DFT results

IrSnSe (space group P2₁/c, #14) by r²SCAN -> formation energy -0.5 eV atom⁻¹
niobium disulfide (space group R3m, #160) by r2SCAN+D3(BJ) -> formation energy -1.3 eV atom⁻¹ [observed: NbS2 (phase not stated): formation enthalpy -356 kJ/mol (298.15 K)]
aluminium vanadate (space group Fd-3m, #227) by HSE06 -> formation energy -2.6 eV atom⁻¹
IrGe (space group Pnma, #62) by r²SCAN -> formation energy -0.3 eV atom⁻¹ [observed: formation enthalpy -66.2 kJ/mol (by direct synthesis calorimetry)]